CaF2 [Pmc21] by PBE+D3(BJ) (remark: doubtful: it includes the strain energy of another functional's geometry) → formation energy -3.81 eV/atom; vs experimental value: CaF2 (Fm-3m): formation enthalpy = -290.3 kcal/mol
GeSc2TiO6 [R3], (0001)-plane biaxial strain: +1% by PET-OMAD-S+D3(BJ) (machine-learned potential) → cell volume per atom 11.5 Å³ per atom
Sc2O2Te [I4/mmm] by MACE-MPA-0 (machine-learned potential) (remark: without LO-TO splitting) → highest phonon wavenumber at q = 0 (without LO–TO splitting) 529 cm-1
Ni3Cu3Sn2 [Pmm2] by GGA-PBE → formation energy -0.07 eV/atom
LiPdSi2 [Cmcm] by optB88-vdW → density of states within about 0.2 eV of the Fermi energy 0.405 states/eV per atom
α-cristobalite SiO2, [001] axis strained by +2%, remaining dimensions unchanged by HSE06@PBE → calculated direct band gap 7.393 eV; vs experimental value: unstrained SiO2 (P42/mnm): optical gap = 8.75 eV (single crystal, 290 K, optical absorption threshold)
RbAlSiO4 [P63], on the lattice of KAlSiO4 by GGA-PBEsol → hole conductivity effective mass (directional harmonic mean) 2.025 mₑ
hcp Li [P63/mmc], under biaxial strain of +3.6% in the (11-20) plane, other dimensions fixed by optB88-vdW → lowest zone-centre optic mode frequency (negative when imaginary) 128.1 cm-1
SiGe [R3m] by GGA-PBE → hole conductivity effective mass (directional harmonic mean) 0.156 mₑ
hcp Cd, +1.5% uniaxial deformation along [11-20] by LDA → density of states within about 0.2 eV of the Fermi energy 0.295 states/eV per atom, Fermi-surface average of vF 11.95 10⁵ m/s
Sn2GeSiO8 [R3m] by PET-MAD-S 1.6 (machine-learned potential) (remark: without LO-TO splitting) → highest phonon wavenumber at q = 0 (without LO–TO splitting) 1122 cm-1
NbMoIr6 [P-6m2] by r²SCAN → D_calc 19.00 g cm⁻³, average nearest-neighbor distance 2.722 Å, cell parameter a 5.532 Å, unit-cell edge length c 4.425 Å, mean distance between the iridium site and the 12 closest atoms 2.746 Å
AgZn2GaS4 [Pmn21], using the AgCd2GaS4 cell parameters by GGA-PBEsol → hole conductivity effective mass (directional harmonic mean) 0.393 mₑ
CsCl-type HfCo by MACE-MPA-0 (machine-learned potential) (remark: not the ground state) → polycrystalline longitudinal sound velocity 4.148 km/s, polycrystalline shear wave velocity 2.068 km/s, elastic-constant Debye temperature TD 276.5 K
hcp Co [P63/mmc] by WC → density of states within about 0.2 eV of the Fermi energy 0.851 states/eV per atom, spin polarisation of the electronic states near the Fermi level -62.07 %, largest on-site spin moment 1.582 μB; vs experimental value: ordered moment = 1.71 μB (powder, for Co)
SrPb3S2Se2 [R-3m] by GGA-PBEsol → formation energy -0.92 eV/atom
double perovskite Ba2NaReO6 by r²SCAN → formation energy -2.55 eV/atom
Zr4O7Te [Pmm2] by MACE-MPA-0 (machine-learned potential) (remark: doubtful: it relaxed to a cell whose proportions differ from the given one's by over 8%) → cell volume per atom 15.6 Å³ per atom
Na2NCl [P-6m2] by r²SCAN → density of states within about 0.2 eV of the Fermi energy 0.293 states/eV per atom
MnCoC2O6 [R-3] by GGA-PBEsol → magnetic moment per atom 0.20 μB per atom
PTaO4 [Cmmm] by r²SCAN (remark: doubtful: it relaxed to a cell whose proportions differ from the given one's by over 8%) → cell volume per atom 9.5 Å³ per atom
TaNb2N3 [C2/m] by WC (remark: doubtful: it includes the strain energy of another functional's geometry) → formation energy -1.30 eV/atom
In2PAs [R-3m] by PET-OMat-S (machine-learned potential) → elastic stiffness constant C44 37.73 GPa, ν_VRH 0.298, polycrystalline longitudinal sound velocity 3.950 km/s, polycrystalline shear wave velocity 2.118 km/s, elastic-constant Debye temperature TD 249.6 K
C5Ge3Si2 [Cm] by PET-MAD-S 1.6 (machine-learned potential) → Hill shear modulus 151.7 GPa, polycrystalline Young's modulus (Hill) 357.4 GPa